Simulation summary

Q: What does BEEF-vdW give for a neutral Pd antisite on the Ni site (Pd_Ni) (site 2 of 4) in CoPd2Ni9 (P4/mmm) (48-atom cell, μi = μi(pure element)) (remark: doubtful: it includes the strain energy of another functional's geometry)?
A: The formation energy is 0.43 eV.

Q: What does LDA give for Tl3AsSeS2 (Cm) (remark: doubtful: it includes the strain energy of another functional's geometry)?
A: The formation energy is -0.26 eV per atom.

Task: estimate the PBEsol result for the BaRh2Sn(10-10) surface (P6_3/mmc) (film thickness 7.9 Å).
Answer: work function 3.24 eV

Task: estimate the HSEsol+SOC result for the NaBGeO4(1 0 0) surface (I-4) (film thickness 9.6 Å).
Answer: calculated smallest direct gap 3.738 eV

Q: What does HSE12s give for a neutral Mg vacancy defect (Vac_Mg) in Mg2Y3Ag (P4/mmm) (24-atom supercell)?
A: The density of states within about 0.4 eV of the Fermi level is 0.821 states/eV per atom.

Q: What does PBEsol give for the In4AlP2Sb3(1 0 0) surface (C2) (film thickness 19.5 Å)?
A: The calculated smallest direct gap is 0.856 eV.

Task: estimate the PBEsol result for In substituting for Sn (6-fold site) in SrSn2Te3 (Pmc21) (1 in 8).
Answer: calculated gap between filled and empty levels 0.000 eV and calculated widest gap near the Fermi level 0.233 eV

Task: estimate the PBEsol result for Zn2SbNi3O8 (R-3m) (remark: not the ground state).
Answer: density of states within about 0.4 eV of the Fermi level 0.237 states/eV per atom, spin polarisation near the Fermi level 80.59 % and largest spin moment on one atom 1.288 μB

Task: estimate the MS-B86bl result for Sc2IrPd3Si4 (C222).
Answer: density of states within about 0.4 eV of the Fermi level 0.409 states/eV per atom

Task: estimate the PBEsol result for NbRu3 (I4/mmm).
Answer: density of states within about 0.2 eV of the Fermi level 1.044 states/eV per atom and mean Fermi velocity 4.684 10⁵ m/s

Task: estimate the TPSS result for CdTe (Pnma).
Answer: calculated band gap 1.08 eV
In the lab, CdTe (F-43m) shows a band gap of 1.45 eV (298 K).

Task: estimate the rVV10 result for a free-standing 2D crystal of 1T-PdSe2 (P-3m1) (layer count 2).
Answer: calculated band gap 0.00 eV
Experimentally, PdSe2 (puckered pentagonal layered, Pbca) has an optical gap of 0.9 eV (few layers, film, 5 layers, 300 K, optical absorption).

Q: What does LDA give for Mg2PbF6 (P-31m) (remark: doubtful: it includes the strain energy of another functional's geometry)?
A: The formation energy is -3.38 eV per atom.

Q: What does r²SCAN+rVV10 give for Hf6HgBiPb (P-6)?
A: The volume is 22.2 Å³ per atom.

Q: What does r²SCAN+rVV10 give for the TiCoGe2(1 0 0) surface (P4/nmm) (film thickness 9.2 Å)?
A: The density of states within about 0.2 eV of the Fermi level is 0.569 states/eV per atom.

Q: What does r²SCAN+rVV10 give for 1T-SiTe2?
A: The density of states within about 0.4 eV of the Fermi level is 0.405 states/eV per atom.